Calculated properties

[LDA+SOC] CrCu2Pd (P4/mmm), in the CrPt2Pd lattice: magnetic moment per atom = 1.04 μB/atom
[HSE06] 1T-CrTe2 (P-3m1): magnetic moment per atom = 0.90 μB/atom; vs experiment: saturation moment per atom = 0.5667 μB
[DD-r2SCANH] CrAlS3 (Cmc21): magnetic moment per atom = 0.60 μB/atom
[r2SCAN+rVV10] YMn2Si2 (Fmmm): magnetic moment per atom = 0.88 μB/atom
[PBEsol+D3(BJ)] orthorhombic CuGeO3 (Pmma), -1.5% uniaxial strain along [010] (remark: not the ground state): magnetic moment per atom = 0.19 μB/atom
[r2SCAN+rVV10] Hf3VC2Si2 (P3m1): magnetic moment per atom = 0.09 μB/atom
[TM] Ni4SnSiO8 (F-43m): magnetic moment per atom = 0.57 μB/atom
[PBEsol] 1T-MnSe2 (P-3m1): magnetic moment per atom = 0.98 μB/atom; vs experiment: MnSe2 (P-3m1): saturation moment per atom = 1.3 μB (monolayer, film, approximate, MBE-grown on GaSe-seeded GaAs)
[BEEF-vdW] Sc2TiGeN (P4/mmm), in the Sc2TiSnN lattice: magnetic moment per atom = 0.21 μB/atom
[PBEsol] Fe2TaGe (Fm-3m): magnetic moment per atom = 0.25 μB/atom
[HSE06] Eu2FeH6 (Fm-3m): magnetic moment per atom = 1.56 μB/atom
[rVV10] CaMnBrCl5 (P1): magnetic moment per atom = 0.38 μB/atom
[vdW-DF2] Sc3VO4Br4 (Fmm2), at 6 GPa: magnetic moment per atom = 0.17 μB/atom
[PBEsol] ilmenite NiTiO3 (R-3) (remark: not the ground state): magnetic moment per atom = 0.40 μB/atom; vs experiment: saturation moment per atom = 0.446 μB (in a saturating field, 1.5 K, pulsed-field magnetisation)
[vdW-DF-C09] NbCo2 (Immm): magnetic moment per atom = 0.46 μB/atom
[HSE06] BaMn2Bi2 (I4/mmm): magnetic moment per atom = 0.00 μB/atom
[PBEsol] Pr2Sn2O5S2 (I4/mmm), in the Pr2Ti2O5S2 lattice: magnetic moment per atom = 0.36 μB/atom
[HSE06] Mn2RuAl3 (P4/mmm): magnetic moment per atom = 1.27 μB/atom
[MGGAC] Cu3Au-type PtNi3: magnetic moment per atom = 0.72 μB/atom; vs experiment: saturation moment per atom = 0.38 μB (Cu3Au type (L1_2), ordered, annealed, ordered; extrapolated to 0 K)
[PBEsol+U] Zr3MnO (Pm-3m), uniaxial [110] strain of -3%: magnetic moment per atom = 0.73 μB/atom
[optB86b-vdW] Fe3PtB2 (Fmm2): magnetic moment per atom = 1.09 μB/atom
[HSE06] YZn3Co2 (Cmmm): magnetic moment per atom = 0.47 μB/atom
[HSE06] LiLa2FeO6 (R-3) (remark: not the ground state): magnetic moment per atom = 0.30 μB/atom
[PBEsol] B20 MnSi, (001) biaxial strain, ε_∥ = +2.25%, ε_⊥ = 0: magnetic moment per atom = 0.49 μB/atom; vs experiment: unstrained MnSi (cubic B20, P213): saturation moment per atom = 0.2 μB (single crystal, SQUID magnetometry)